Crystal & Space group & System & Method & Remark & Result & experimental value \\
\hline
CN$_{2}$OSe$_{2}$ & P2$_{1}$2$_{1}$2$_{1}$, #19 & under 1 GPa & r2SCAN+D3(BJ) & - & lattice constant a 4.287 Å; lattice constant b 9.101 Å; lattice constant c 10.54 Å; density 3.457 g/cm³; mean distance to the nearest neighbour 1.530 Å; shortest distance from C to its first shell of neighbours 1.165 Å & - \\
Mg$_{6}$Si$_{2}$NF & Fm$\bar{3}$m, #225 & (111) biaxial strain, ε = +1.6% & r²SCAN & - & energy relative to the unstrained cell 3.752 meV/atom; mean in-plane stress, positive in tension 2.374 GPa & - \\
ordered ScTlTe$_{1.75}$Se$_{0.25}$ & R3m, #160 & - & GGA-PBEsol & - & formation energy -0.93 eV per atom & - \\
CuAu-type CuInS$_{2}$ & - & - & PET-OMat-S (machine-learned potential) & - & formation energy -0.50 eV per atom & CuInS2 (I-42d): formation enthalpy -222 kJ/mol (give or take 0.034, from 902 to 1,110 K, by Knudsen-cell mass spectrometry) \\
RuAu$_{5}$ & C2/m, #12 & - & BLYP & doubtful: it includes the strain energy of another functional's geometry & formation energy 0.28 eV per atom & - \\
ordered Cd$_{0.375}$Hg$_{0.25}$Zn$_{0.375}$S & P3m1, #156 & uniaxially strained by -1% along [0001] & HSE06 & - & theoretical smallest direct gap 1.648 eV & - \\
RbCrSe$_{2}$O$_{8}$ & P$\bar{3}$, #147 & - & TASK & - & net magnetic moment 0.25 μB per atom & - \\
Lu$_{4}$Sb$_{2}$BiAs & R$\bar{3}$m, #166 & R$\bar{3}$m chemical order, 40% hetero-pairs & PET-OMAD-S (machine-learned potential) & doubtful: it relaxed to a cell whose proportions differ from the given one's by over 8% & volume 26.6 Å³ per atom & - \\